DFT results

Calculations on In2Bi (P63/mmc) with r2SCAN yield a ΔEf of 0.03 eV/atom.
Calculations on tetragonal AlGa15Ge8N32Zn8 (I-4, tetragonal) with r2SCANh yield a cell volume per atom of 11.2 Å³/atom.
Calculations on tetragonal Nb2RhZr2 (I4/mmm, tetragonal) with r2SCAN yield a cell volume per atom of 18.7 Å³/atom.
Calculations on orthorhombic CF2GdKO3 (Fddd, orthorhombic) with an estimate of Ce³⁺'s light (PBEsol ΔSCF and a learned potential's force constants) yield an estimated Stokes shift for trivalent cerium of 0.22 eV and an estimated FWHM of each of the two Ce³⁺ emission bands at 300 K of 193 meV.
With r2SCAN, we obtain for the (100) orthorhombic NTi2Zr surface (Cmmm, orthorhombic) (remark: on (100), O next to Zr, H to Ti and Zr) a dissociation barrier of adsorbed H2O (r2SCAN) of 0.18 eV and a r²SCAN transition state energy for dissociative chemisorption of H2O of -0.722 eV.
Calculations on Pb16Zn4Ti4Nb7SbO48 (Cm) with r2SCAN yield a cell volume per atom of 13.5 Å³/atom.
With r2SCAN, we obtain for Y2MoO5 (Pnma) a calculated VBM–CBM gap of 1.49 eV.
Calculations on orthorhombic NS3Tb3 (Pnma, orthorhombic) with HSE06 (remark: 4f levels left out) yield a calculated VBM–CBM gap of 2.16 eV.
Calculations on the (001) surface of Zr3CuGa3 (C2/m) with the study of adsorption in the RPA (on RPBE's orbitals and structures) yield a RPA energy of atop CO relative to its most stable non-atop site of 0.26 eV.
Calculations on tetragonal zirconium silicate (I41/amd, tetragonal) (wavelength: 589) with HSE06 with independent particles yield an α at 589 nm based on the HSE06 electronic structure of 0 per μm, an ion-clamped IPA dielectric constant computed on HSE06 bands of 3.48 and a Vd (HSE06 bands) of 52.2. As measured, it has an electronic permittivity of 3.84 (zircon, at optical frequencies, approximate).
With r2SCAN, we obtain for monoclinic C2NbTa2 (C2/c, monoclinic) a ΔEf of -0.65 eV/atom.
Calculations on the (11-1) monoclinic AsP3Si2Zn2 surface (C2, monoclinic) with HSE06, as a correction to r2SCAN+rVV10 (remark: about 0.5 eV less on a face of like energy) yield an E_vac − E_VBM (HSE06) of 5.74 eV and a HSE06 electron affinity of 3.87 eV.
Calculations on tetragonal C4Nb4Ta (I4/m, tetragonal) with r2SCAN yield a volumetric mass density of 9.02 g cm⁻³, a signed distance to the hull of all other phases (positive above) of 42 meV/atom, a cohesion energy of 7.79 eV/atom and a density of states at the Fermi level of 0.34 per eV per atom.
Calculations on TiRhSi (Pnma) with r2SCAN yield a cell volume per atom of 14.3 Å³/atom.
With r2SCAN+rVV10, we obtain for monoclinic Bi2PbPd4Sn (Cm, monoclinic) a ΔEf of -0.33 eV/atom.
With optB86b-vdW, we obtain for cubic Ca4Se3 (Pm-3m, cubic) a cell volume per atom of 28.8 Å³/atom.
Calculations on triclinic As24N8Sn16TcZn15 (P1, triclinic) with r2SCAN (remark: the magnetic order is undecided) yield a net magnetization of 0.01 μB per atom.
With r2SCAN, we obtain for the (312) monoclinic Fe5Ni7 surface (C2/m, monoclinic) (remark: on (312), next to Fe and Ni) a DFT-r2SCAN energy of side-by-side H2S dissociation products of -2.05 eV.
Calculations on monoclinic CdMg5O6 (C2/m, monoclinic) with r2SCAN, without spin-orbit coupling, over all directions yield an average electron effective mass of 0.35 m0.
Calculations on the (10-11) hexagonal ErPd3Zn2 surface (P63/mmc, hexagonal) with r2SCAN yield an E_vac − EF of 3.91 eV.
Calculations on the (101) tetragonal AgCuSiTe4Zn surface (I-4, tetragonal) with r2SCAN+rVV10 yield a surface formation energy of 0.47 J m-2.
Calculations on monoclinic Ca6OSi2 (P21/c, monoclinic) with r2SCAN yield a K0 of 36 GPa.
Calculations on orthorhombic Ac4GeTe3 (Cmmm, orthorhombic) with r2SCAN+rVV10 yield a volumetric mass density of 7.69 g cm⁻³, a signed distance to the hull of all other phases (positive above) of 4 meV/atom, a cohesion energy of 5.02 eV/atom and a density of states at the Fermi level of 0.39 per eV per atom.
With r2SCAN+rVV10, we obtain for orthorhombic potassium metatitanate (Cmcm, orthorhombic) a net magnetization of 0.00 μB per atom.